DFT results

- Ge3Si2C3 (Pm), +2.4% biaxial strain in the (100) plane: LDA theoretical energy gap 0.00 eV
- SnGe7 (P-43m): r²SCAN E_f 0.03 eV atom⁻¹
- Ti8Al4CN3 (P-3m1), biaxially strained by -1% in the (0001) plane: r²SCAN atomic volume 13.1 Å3/atom
- C14 Laves phase TiFe2, +3.6% uniaxial strain parallel to [0001]: PBEsol (remark: doubtful) theoretical energy gap 0.00 eV
- Mg2ZrTiO6 (P4mm): SevenNet-0 (machine-learned potential) min. optical phonon freq. at Γ (imag. as negative) -48.72 cm-1
- Hg6SSe5 (R3), cell parameters taken from Cd6SSe5: PBEsol theoretical energy gap 0.00 eV
- Fe8SiGe3 (P-6m2), 2.5 GPa: PBEsol DOS near EF (about ±0.4 eV) 1.067 states/eV per atom, spin polarization near EF -40.41 %, max. atomic spin moment ms 2.178 Bohr magnetons
- AuVO2 (R-3m), moments aligned ferromagnetically: PBEsol DOS near EF (about ±0.4 eV) 0.496 states/eV per atom, spin polarization near EF 55.78 %, max. atomic spin moment ms 0.759 Bohr magnetons
- W4SSe6Te (Cm), biaxially strained by -1.5% in the (100) plane: PET-OMat-S+D3(BJ) (machine-learned potential) energy relative to the unstrained structure 6.213 meV per atom, average in-plane stress (tensile positive) -3.362 GPa
- AgSnF6 (P-1), biaxially strained by -3% in the (001) plane: PBEsol atomic volume 13.5 Å3/atom [measured: unstrained AgSnF6 (P-1): volume = 14.73 Å³/atom (diffraction)]
- GeSiO4 (Cmmm), biaxially strained by +0.75% in the (001) plane: PET-OMat-S (machine-learned potential) min. optical phonon freq. at Γ (imag. as negative) 147.2 cm-1
- YScAlN3 (Amm2), 8 GPa: rVV10 theoretical energy gap 0.39 eV
- InNbN2Br2, two-dimensional (2D) nanosheet: HSE06 (remark: doubtful) E_vac − E_VBM 6.62 eV
- InGa2AlO6 (R3), +0.5% biaxial strain in the (0001) plane: PBE+D3 theoretical lowest direct bandgap 2.400 eV
- Ba2RuTaO6 (P4/mmm), +3% biaxial strain in the (001) plane: PBE net magnetic moment μ 0.13 μB per atom
- Ga2AlN3 (P63mc), biaxially strained by -3% in the (10-10) plane: MACE-MPA-0 (machine-learned potential) energy relative to the unstrained structure 23.05 meV per atom, average in-plane stress (tensile positive) -11.06 GPa
- Cu4SnSiO8 (C2/m): PBEsol DOS near EF (about ±0.4 eV) 0.663 states/eV per atom
- Cu3Au5 (I4/mmm), -2.4% uniaxial strain parallel to [110]: PBEsol (remark: doubtful) a 5.569 angstrom
- PbSi3C2Ge2 (P3m1): GFN1-xTB (tight binding) atomic volume 17.3 Å3/atom
- In3GaN3As (P3m1), shear strain of +3% between the [0001] and [11-20] directions: GFN1-xTB (tight binding) energy relative to the unstrained structure 0.710 meV per atom, σ_shear 0.419 GPa
- SrSnZr2O6 (P4/mmm): GW (G0W0@PBE) theoretical energy gap 3.78 eV
- HfSnGe2O8 (I-4m2): MACE-MPA-0 (machine-learned potential) second-order elastic constant C44 66.94 GPa, Voigt-Reuss-Hill Poisson ratio ν_VRH 0.327, longitudinal wave velocity of the polycrystalline aggregate 6.609 km/s, speed of sound (shear waves, polycrystal) 3.349 km/s, Debye temperature (elastic) 490.0 K
- zinc blende niobium nitride: AM05 atomic volume 13.4 Å3/atom [measured: NbN (Fm-3m): volume = 10.57 Å³/atom (diffraction)]
- orthorhombic tridymite (silica) (C2221): MACE-MPA-0 (machine-learned potential) atomic volume 15.8 Å3/atom [measured: volume = 15.08 Å³/atom (diffraction)]
- ScVCl8 (P2): PBE+D3(BJ) D_calc 2.531 g/cm^3, mean distance to the closest neighbouring atom 2.282 angstrom, a 5.954 angstrom, b-axis lattice constant 7.132 angstrom, c lattice constant 6.086 angstrom, β (conventional cell) 105.5 deg
- Cd2Zn3S3Se2 (R3m): WC compression modulus 60 GPa
- cadmium telluride: PET-MAD-S 1.6 (machine-learned potential) E_f -0.58 eV atom⁻¹ [measured: formation enthalpy = -100 kJ/mol (β)]
- Zn2AsBr (R3m): PBE+D3 min. optical phonon freq. at Γ (imag. as negative) 43.66 cm-1
- Ti2CN (P4/mmm), -1.6% uniaxial strain along [100]: GFN1-xTB (tight binding) min. optical phonon freq. at Γ (imag. as negative) 229.2 cm-1
- rhodium(III) oxide (R-3c), biaxially strained by +0.8% in the (0001) plane: SevenNet-0+D3(BJ) (machine-learned potential) (remark: without LO-TO splitting) ω_max(Γ) 510 cm-1
- MnFeCo2Ni4 (C2/m), -2.4% uniaxial strain parallel to [001]: MEAM (force field) energy relative to the unstrained structure 4.766 meV per atom, uniaxial stress (+ tensile, − compressive) -5.873 GPa
- V2RuFe3P12 (P2/m): PBE net magnetic moment μ 0.10 μB per atom